Computed values

Calculations on monoclinic Co<sub>3</sub>Pd (C2/m) ((001) in-plane biaxial strain of +1.5%) with optB88-vdW yield a DOS within ~0.2 eV of E<sub>F</sub> of 1.003 states/eV per atom, a spin polarization ratio near the Fermi energy of -73.40 % and a max. atomic spin moment m<sub>s</sub> of 1.714 Bohr magnetons.
Calculations on tetragonal Cs<sub>2</sub>RbI<sub>3</sub> (I4/mmm) (uniaxially strained by +3% along [001]) with MACE-MPA-0+D3(BJ) (machine-learned potential) yield a V/N of 54.6 Å3/atom.
With PBEsol, we obtain for tetragonal Fe<sub>5</sub>B<sub>2</sub>Sn (I4/mcm) (remark: doubtful: it includes the strain energy of another functional's geometry) a formation energy per atom of -0.13 eV/atom.
Calculations on monoclinic ordered In<sub>0.6</sub>Ga<sub>0.4</sub>As<sub>0.4</sub>Sb<sub>0.6</sub> (Cm) (uniaxially strained by +0.75% along [100]) with SevenNet-l3i5 (machine-learned potential) yield an E(ε) − E(0) of 0.282 meV per atom and a uniaxial stress (tension positive) of 0.389 GPa.
With PET-MAD-S 1.6 (machine-learned potential), we obtain for orthorhombic Ag<sub>5</sub>CdSn<sub>2</sub> (Pmm2) (uniaxially strained by -1% along [100]) a V/N of 19.4 Å3/atom.
Calculations on monoclinic InAlO<sub>3</sub> (C2/m) (uniaxially strained by +1.5% along [001]) with MACE-MPA-0+D3(BJ) (machine-learned potential) yield an E(ε) − E(0) of 1.727 meV per atom and a uniaxial stress (tension positive) of 3.099 GPa.
Calculations on pyrochlore cadmium pyroantimonate with PBE yield a computed band gap of 0.37 eV.
With PBEsol, we obtain for SrBeTiPb2 (P4/nmm) (on the lattice of CaBeTiPb2) (remark: doubtful) a total magnetic moment per atom of 0.27 Bohr magnetons per atom.
Calculations on hexagonal TbMn<sub>6</sub>Ge<sub>6</sub> (P6/mmm) with PBE yield a V/N of 14.6 Å3/atom.
Calculations on LiInO2 (P4/nmm) (+1.5% biaxial strain in the (001) plane) with LDA yield a V/N of 11.4 Å3/atom.
With r²SCAN+rVV10, we obtain for trigonal Sc<sub>4</sub>InBN<sub>6</sub> (P3m1) a formation energy per atom of -1.26 eV/atom.
Calculations on Tl2SbBi (P4/mmm) with vdW-DF2 yield a DOS within ~0.2 eV of E<sub>F</sub> of 0.453 states/eV per atom.
With PET-OMat-S (machine-learned potential), we obtain for rock-salt LaSb (Fm-3m) (+2% biaxial strain in the (001) plane) a V/N of 36.4 Å3/atom. Experimentally, unstrained LaSb (Fm-3m) has a volume of 34.17 Å³/atom (diffraction).
Calculations on CdZnSc4O8 (F-43m) (on the lattice of CdZnIn4O8) with PBEsol yield a mean nearest-neighbour (NN) spacing of 2.134 Å and a mean distance between the scandium site and the 6 closest atoms of 2.154 Å.
Calculations on tetragonal RuPdZnPb (P4mm) with r²SCAN+rVV10 yield a DOS within ~0.2 eV of E<sub>F</sub> of 0.394 states/eV per atom and an average electron speed at the Fermi level of 5.166 10⁵ m/s.
With PBE+D3, we obtain for InGa3As4 (P-43m) (remark: doubtful) a lowest zone-center optical phonon frequency (negative if imaginary) of 57.09 cm^-1.